First-principles data

According to LAK, α-cristobalite GeO2 (P41212) has a cell volume per atom of 14.8 Å3/atom. When GeO2 (P42/mnm) is measured, the volume is 9.26 Å³/atom (diffraction).
According to PBEsol, a neutral titanium vacancy defect (Vac<sub>Ti</sub>) (site 1 of 2) in monoclinic La<sub>2</sub>Ti<sub>2</sub>SiO<sub>9</sub> (C2/m) (simulation box of 28 atoms) has a M<sub>tot</sub> per cell of 4 μB and a maximum local spin moment of 0.537 μB.
At the vdW-DF2 level, a (0001)-oriented C40 TaSi<sub>2</sub> surface (film 13.1 angstroms in thickness) shows a theoretical electronic band gap of 0.00 eV. As measured, bulk TaSi2 (P6422) has a band gap of 0 eV (a metal, no gap).
At the rVV10 level, orthorhombic Mg<sub>2</sub>CdO<sub>3</sub> (Immm) (remark: doubtful: it includes the strain energy of another functional's geometry) shows an enthalpy of formation of -2.28 eV/atom.
At the PET-OMat-S (machine-learned potential) level, tetragonal Ni<sub>3</sub>Cu<sub>2</sub>Al<sub>5</sub> (P4/mmm) shows a lowest q = 0 optical phonon frequency ν<sub>opt</sub> (minus sign if imaginary) of 88.23 cm⁻¹.
At the r2SCAN level, ZnInAlO4 (Imma) shows a CBM effective mass of 0.28 m0.
At the MACE-MPA-0 (machine-learned potential) level, TaNbO5 (Pmc21) shows an energy of mixing ΔE<sub>mix</sub> (reference states: Ta<sub>2</sub>O<sub>5</sub> and Nb<sub>2</sub>O<sub>5</sub>, both in space group Pbam) of 0.259 meV atom⁻¹.
According to SevenNet-l3i5 (machine-learned potential), a neutral Te vacancy in trigonal Te (P3121) (27-atom cell, from the pure elements) has a formation enthalpy of 0.35 eV. Experiment gives Te (P3121) a vacancy formation energy of 0.8 eV (single crystal, approximate, from quenched-in acceptor concentration attributed to vacancies, quenching).
According to revPBE, a 2D sheet of Ge<sub>6</sub>As<sub>5</sub>P (remark: doubtful) has an E<sub>vac</sub> − E<sub>CBM</sub> of 3.67 eV.
According to HSEsol, a (11-20)-oriented wurtzite InAs surface (film 8.6 angstroms in thickness) has a theoretical minimum direct band gap of 1.656 eV. In experiments on InAs (wurtzite, P63mc), the band gap is 0.48 eV (nanostructure, 10 K, polarized photocurrent spectroscopy).
According to PBE, a thin film exposing the (110) face of CoFe (approximately 8 Å thick, with Ti on the outermost Fe sites) has an average distance from each atom to its closest neighbor of 2.420 Å, a thickness t measured between outermost atomic centres of 6.484 Å and a nearest-neighbour distance from a substitution site to the rest of the slab of 2.491 Å.
At the HSE06 level, molybdenite (MoS<sub>2</sub>) (P6<sub>3</sub>/mmc) (+3.6% biaxial strain in the (0001) plane) shows a theoretical largest spacing between adjacent energy levels near the Fermi level of 0.928 eV and a theoretical gap between the highest occupied and lowest unoccupied levels of 0.928 eV.
At the PBE level, rhombohedral KPt<sub>2</sub>Se<sub>3</sub> (R-3m) shows a theoretical largest spacing between adjacent energy levels near the Fermi level of 0.917 eV and a theoretical gap between the highest occupied and lowest unoccupied levels of 0.917 eV.
At the optB88-vdW level, triclinic HfTa<sub>2</sub>WO<sub>8</sub> (P-1) (remark: doubtful: the cell and its end members may not have kept one structure) shows an energy of mixing ΔE<sub>mix</sub> (reference states: HfW<sub>3</sub>O<sub>8</sub> and HfTa<sub>3</sub>O<sub>8</sub>, both in space group C2/m) of 13.04 meV atom⁻¹.
According to PBE, a (110)-oriented tetragonal ordered Zr<sub>0.5</sub>Ti<sub>0.5</sub>N surface (P4/mmm) (film 8.9 angstroms in thickness) has an average distance from each atom to its closest neighbor of 2.129 Å, a film thickness t from the outermost nuclear positions of 6.833 Å and a shortest interatomic distance of 2.009 Å.
At the PBE level, FeOCl-type HfNCl (remark: doubtful: it includes the strain energy of another functional's geometry) shows an enthalpy of formation of -1.87 eV/atom.